DFT results

Q: What does LDA give for Ni2TiZrSi4 (Pm, #6) (+4.5% biaxial strain parallel to (010))?
A: The V/N is 14 Å³ per atom.

Q: What does PBE+D3(BJ) give for CrO3 (Ama2) (+1.5% uniaxial strain along [001])?
A: The V/N is 15 Å³ per atom.
In experiments on unstrained CrO3 (Ama2), the volume is 14.71 Å³/atom (diffraction).

Task: estimate the PET-MAD-S 1.6+D3(BJ) (machine-learned potential) result for Mo2S3Se (C2/m, #12) (+1.6% biaxial strain parallel to (100)).
Answer: V/N 19 Å³ per atom

Q: What does MACE-MPA-0 (machine-learned potential) give for CrCuS2 (R3m, #160) (+2% biaxial strain parallel to (0001))?
A: The V/N is 17 Å³ per atom.
Experiment gives unstrained CrCuS2 (R3m) a volume of 16.20 Å³/atom (4 K, diffraction).

Task: estimate the PET-OMat-S (machine-learned potential) result for 3C-GeC (+1% biaxial strain parallel to (001)).
Answer: V/N 12 Å³ per atom

Q: What does MACE-MPA-0+D3(BJ) (machine-learned potential) give for BiYTe3 (R3m, #160) (+1.6% biaxial strain parallel to (0001))?
A: The V/N is 34 Å³ per atom.

Task: estimate the r2SCAN result for AuCsSe (Cmcm, #63) (+2.25% biaxial strain parallel to (001)).
Answer: V/N 38 Å³ per atom
When unstrained AuCsSe (Cmcm) is measured, the volume is 35.34 Å³/atom (diffraction).

Q: What does LDA give for Al2SbAs (P-4m2, #115)?
A: The V/N is 26 Å³ per atom.

Q: What does SevenNet-0 (machine-learned potential) give for SnZnN2 (R3m, #160) (+1.5% biaxial strain parallel to (11-20))?
A: The V/N is 14 Å³ per atom.

Q: What does PET-OMAD-S (machine-learned potential) give for V3ZrN4 (R-3m, #166) (at 2 gigapascals)?
A: The V/N is 9 Å³ per atom.

Q: What does r2SCAN give for AgNb (P4/mmm, #123)?
A: The V/N is 17 Å³ per atom.

Q: What does PBEsol give for MnIr (P4/mmm, #123)?
A: The V/N is 13 Å³ per atom.
Measurements on it find a volume of 13.53 Å³/atom (diffraction).